HfS3 (P21/m)
functional: r2SCAN+D3(BJ)
lattice parameter a: 5.098 Å
unit-cell parameter b: 3.594 Å
cell length c: 8.971 Å
observed: a = 5.092, b = 3.595, c = 8.967 Å (diffraction, on the paper's own axes)

Ga13Pb2Al10N25 (P1), intermediate defect pair
functional: HSE06
lattice parameter a: 7.779 Å
unit-cell parameter b: 9.556 Å
cell length c: 9.594 Å
minimum Pb–Pb separation: 4.507 Å

V3S4 (P63/m), C substituting for S (4-fold site), 1 in 16
functional: r²SCAN
lattice parameter a: 9.021 Å
cell length c: 3.234 Å
average distance from the dopant site to its 4 nearest neighbors: 2.101 Å
volume change per atom: -0.927 %

Zr2Sb (I4/mmm)
functional: r²SCAN
lattice parameter a: 4.127 Å
cell length c: 15.98 Å
ρ: 7.426 g/cm³
average distance from each atom to its closest neighbor: 2.933 Å
shortest interatomic distance: 2.918 Å